* Pb5SSe3Te (Cm), neutral V_Se center (site 2 of 3), 30-atom supercell: HSE06 calculated widest gap near the Fermi level 0.569 eV, calculated gap between filled and empty levels 0.569 eV
* antarcticite (CaCl2H12O6), neutral H_i center, 42-atom supercell: HSE06 (remark: doubtful: the cell's symmetry or starting geometry may have kept it from a lower structure) calculated widest gap near the Fermi level 6.085 eV, calculated gap between filled and empty levels 0.000 eV, net spin moment of the cell 0.250 μB, largest spin moment on one atom 0.006 μB
* Ruddlesden–Popper O10Sr4Ti3, Y_Sr center (9-fold site), 12.5% Y substitution: HSE06 (remark: doubtful) calculated widest gap near the Fermi level 3.409 eV; vs experimental value: O10Sr4Ti3 (I4/mmm): band gap 3.39 eV (film, 49.3 nm, in the basal plane, ellipsometry and reflectivity)
* As2Be (C2/c), Li_Be center (site 1 of 2), 4.17% Li substitution: r2SCAN+D3(BJ)-ATM calculated widest gap near the Fermi level 0.539 eV, calculated gap between filled and empty levels 0.000 eV